Computed values

When SrSc2ZrO6 [P4/mmm, tetragonal] (P = 3 GPa) is calculated with MACE-MPA-0 (machine-learned potential), the cell volume per atom is 12.8 Å3/atom. As measured, unstrained TaN (P-62m) has a volume of 11.34 Å³/atom (diffraction). We ran LDA on tantalum nitride (TaN) [P-62m, hexagonal] (-1% (0001) biaxial strain) and found that its cell volume per atom is 10.8 Å3/atom. Measurements on Ni (Fm-3m) find a volume of 10.94 Å³/atom (293 K, diffraction). When hexagonal close-packed nickel is calculated with PBEsol, the cell volume per atom is 10.4 Å3/atom. When TiVC2 [Fd-3m, cubic] is calculated with PBEsol, the cell volume per atom is 9.3 Å3/atom. We ran PBEsol on ordered In0.5Ga0.5Sb [P3m1, trigonal] (-2% (10-10) biaxial strain) and found that its cell volume per atom is 30.8 Å3/atom. We ran SevenNet-l3i5 (machine-learned potential) on Ge7C3 [Imm2, orthorhombic] (remark: doubtful: it relaxed to a cell whose proportions differ from the given one's by over 8%) and found that its cell volume per atom is 16.2 Å3/atom. When HfZrSe2Te2 [P2/m, monoclinic] (+2.4% [001] uniaxial strain) is calculated with r²SCAN+D3(BJ), the cell volume per atom is 28.8 Å3/atom. As measured, unstrained LaZn (Pm-3m) has a volume of 26.37 Å³/atom (diffraction). We ran PBE on CsCl-type LaZn [Pm-3m] (-3% biaxial strain in the (111) plane) and found that its cell volume per atom is 25.5 Å3/atom. We ran PBE on Al2Ni3P [R-3m] and found that its cell volume per atom is 12.2 Å3/atom. When BaSrHfZrO6 [Pmmm] is calculated with MACE-MPA-0 (machine-learned potential), the cell volume per atom is 14.8 Å3/atom. When Na2CO3 (C2/m) is measured, the volume is 11.52 Å³/atom (diffraction). When Na2CO3 [C2/m] is calculated with PET-OMat-S (machine-learned potential), the cell volume per atom is 12.0 Å3/atom. We ran PBE+U on GdTl9Se2Te4 [I4/m] and found that its cell volume per atom is 34.1 Å3/atom.